DFT results

Cs2PbC14Bi6 [#175]
functional: r2SCAN+rVV10
volume: 22.7 Å³ per atom

Mg4Sn2Te3I6 [#164]
functional: r2SCAN+rVV10
formation energy: -0.92 eV per atom

Y2CClF [P321]
functional: r2SCAN+rVV10
volume: 19.1 Å³ per atom

Ca3Zr2Bi3 [P63/mcm]
functional: r2SCAN+rVV10
net magnetic moment: 0.00 μB per atom

tripotassium orthovanadate (K3VO4) [#198], (110)-oriented surface
functional: r²SCAN
ionization potential: 5.34 eV

ZrPt5Al [#12], (711)-oriented surface
functional: GGA-PBEsol
work function: 5.08 eV

Ta5C4 [I4/mmm]
functional: r²SCAN
formation energy: -0.63 eV per atom

YSn2O3Cl [#129], ion: O, by: vacancy, directions: 1
functional: r2SCAN+rVV10 (on a learned potential's structures, which DFT didn't relax again where its forces were small, with any size correction from that potential's own relaxations)
migration barrier for O by vacancies along the easiest path: 0.33 eV

Nd6O7Se2 [P-3m1]
functional: r²SCAN
formation energy: -3.40 eV per atom

La3ZnAlSeS6 [#4]
functional: r2SCAN+rVV10
formation energy: -2.01 eV per atom

Si2O3 [R-3c]
functional: r²SCAN
hole self-trapping energy: 0.09 eV
depth of the self-trapped hole's level: 1.53 eV

Ba3Pd2O4Br2 [I4/mmm]
functional: r2SCAN+rVV10
formation energy: -2.03 eV per atom

gallium sesquioxide (Ga2O3) [#166]
functional: r2SCAN+rVV10
volume: 10.6 Å³ per atom
experiment: Ga2O3 (C2/m): volume 10.44 Å³/atom (273 K, diffraction)

V2O5 [P-4m2]
functional: r²SCAN
bulk modulus: 71 GPa
experiment: V2O5 (Pmmn): bulk modulus 50 GPa

dibarium silicide (Ba2Si) [#189]
functional: r²SCAN
shear modulus: 13 GPa
Young's modulus: 34 GPa

Zr5Pb3O [#193]
functional: r²SCAN
net magnetic moment: 0.00 μB per atom

MnCo5Pt4 [C2]
functional: r²SCAN
net magnetic moment: 1.54 μB per atom

Na17Li3H2(CH3)2(CN2)8 [#1]
functional: HSE
calculated least direct gap: 5.02 eV

Hf3Ta2Si3N [#193], (10-12)-oriented surface
functional: r²SCAN
surface energy: 2.45 J/m²

Na2GaF5 [Cmcm], (100) surface
functional: r²SCAN
surface energy: 0.36 J/m²

RbMgWN3 [Cmcm]
functional: r2SCAN+rVV10
volume: 14.0 Å³ per atom

MnAl7Nb8O31F [#6], element: Mn
functional: r²SCAN
field gradient Vzz at Mn: 3.50 10²¹ V/m²
asymmetry η of the gradient at Mn: 0.73
quadrupole coupling of ⁵⁵Mn: 27.93 MHz
frequency of ⁵⁵Mn's highest NQR line: 7.73 MHz

Ca6Zr7Tc(BO3)14 [#148]
functional: r²SCAN
volume: 11.3 Å³ per atom

NaSrSbO4 [#14], (011)-oriented surface
functional: r²SCAN
surface energy: 0.80 J/m²